formula, space group, system, lab value, method, remark, result
B2 YRh, -, -, -, r²SCAN, without LO-TO splitting, highest optical phonon frequency at Γ 146 cm⁻¹
ordered Si₀.₇₅Sn₀.₂₅, P3m1, under 1.5 GPa, -, MACE-MPA-0 (machine-learned potential), -, volume per atom 23.5 A^3/atom
PdAu₃Ag, P3m1, -, -, PET-OMat-S (machine-learned potential), -, lowest optical-branch frequency at the BZ center (negative for an imaginary mode) 52.10 cm⁻¹
Al3InN4, P-43m, on the lattice of InGa3N4, -, GGA-PBE, without LO-TO splitting, highest optical phonon frequency at Γ 610 cm⁻¹
MnCoNi₆, P4/mmm, uniaxial strain ε = -1.5% along [001], -, r²SCAN, -, electronic DOS in a window of about ±0.2 eV centered on the Fermi energy 0.860 states/eV per atom; DOS spin polarization near EF -63.91 %; maximum atom-resolved spin moment 3.625 μB
Ge₄Si₃C₃, R3m, under 1.5 GPa, -, GGA-PBEsol, -, volume per atom 15.6 A^3/atom
LiNa₂CuTe₂, P-6m2, -, -, r2SCAN+D3(BJ)-ATM, doubtful, harmonic mean of the directional hole effective masses 0.249 m₀
TaMo₂, P-3m1, -, -, MACE-MPA-0 (machine-learned potential), -, K0 296 GPa
MgZn3O4, P3m1, -, -, r2SCAN+D3(BJ)-ATM, -, volume per atom 11.7 A^3/atom
FeSi-type OsSi, -, -, -, GGA-PBEsol, -, lowest optical-branch frequency at the BZ center (negative for an imaginary mode) 119.2 cm⁻¹
ZrSiO₄, Cmmm, -, ZrSiO4 (I41/amd): volume 10.90 Å³/atom (diffraction), CHGNet 0.3.0 (machine-learned potential), -, volume per atom 10.5 A^3/atom
WMoS4, C2/m, at 6 GPa, -, r2SCAN+rVV10, -, harmonic mean of the directional hole effective masses 0.509 m₀